First-principles data

We ran r²SCAN on CdTiO3 [Pnma] and found that its calculated band gap is 2.62 eV. In experiments on it, the band gap is 2.8 eV (powder, diffuse reflectance). We ran PET-OMat-S (machine-learned potential) on monoclinic Zn5Mg2S5Se2 [No. 8] (remark: without LO-TO splitting) and found that its ω_max(Γ) is 360 cm-1.